crystal & symmetry & system & method & remark & result & experimental value \\
\hline
Pt2LaZn & No. 123 & - & vdW-DF & doubtful: it includes the strain energy of another functional's geometry & E_form -0.73 eV/atom & - \\
Ag2NiSn & No. 59 & at 10 gigapascals & SevenNet-0 (machine-learned potential) & - & cell volume per atom 15.8 Å3/atom & - \\
VCr5Co4 & No. 123 & - & PET-OMat-S (machine-learned potential) & without LO-TO splitting & highest optical phonon frequency at Γ 295 cm-1 & - \\
θ-Al2O3 & C2/m & +4.5% biaxial strain in the (001) plane, other dimensions held & PBE & - & mean in-plane stress (negative in compression) 17.06 GPa; reciprocal of the direction-averaged inverse hole effective mass 5.715 m_0 & - \\
epsilon-InSe & - & - & PBE+D3(BJ) & without LO-TO splitting & highest optical phonon frequency at Γ 223 cm-1 & highest zone-centre phonon = 226 cm⁻¹ (Raman scattering) \\
Cr2TeO6 & No. 136 & - & r2SCAN & - & maximum local spin moment 2.820 Bohr magnetons & ordered moment = 2.45 μB (powder, for Cr, 4.2 K, neutron diffraction) \\
Si3C & No. 156 & - & LDA & - & cell volume per atom 14.3 Å3/atom & - \\
TaNbVN3 & No. 174 & - & revTPSS & doubtful: the k-mesh, or the interpolation on it, may be too coarse & density of states within about 0.2 eV of the Fermi energy 0.213 states/eV per atom & - \\
rock-salt YS & Fm-3m & - & PBEsol & - & density of states within about 0.2 eV of the Fermi energy 0.443 states/eV per atom; ⟨v_F⟩ 8.954 10⁵ m/s; melting point 2547 K & melting point = 2040 °C, or 2313 K \\
Mg4SeTe3 & No. 156 & - & RPBE & - & electron effective mass 0.20 m_0 & - \\
PtSb & P63/mmc & started as wurtzite & r2SCAN & - & density 10.69 g/cm3; mean distance to the closest neighbouring atom 2.628 Å; lattice parameter a 4.552 Å; c-axis length 5.487 Å; closest interatomic contact involving platinum 2.628 Å & - \\
InGa2Sb3Te9 & - & 2D slab & LDA & - & calculated VBM–CBM gap 0.00 eV & - \\
Hf2MoN3 & No. 164 & +2.4% biaxial strain parallel to (0001) & r2SCAN & - & density of states within about 0.2 eV of the Fermi energy 0.483 states/eV per atom; mean in-plane stress (negative in compression) 7.328 GPa & - \\
pyrochlore Cd2Sb2O7 & - & uniaxial strain ε = +3% along [001] & PBEsol & doubtful: the differences between the cells may be largely numerical noise or rounding & reciprocal of the direction-averaged inverse hole effective mass 2.594 m_0 & - \\
PtNiSi & No. 216 & - & PBEsol & - & density of states within about 0.2 eV of the Fermi energy 0.514 states/eV per atom; ⟨v_F⟩ 5.595 10⁵ m/s; G_VRH 46.34 GPa; Hill-averaged Young's modulus 129.4 GPa; single-crystal elastic constant C11 249.4 GPa; single-crystal elastic constant C12 189.0 GPa & - \\
Hf3GeO8 & P4/mmm & - & vdW-DF-C09 & - & calculated VBM–CBM gap 0.00 eV & - \\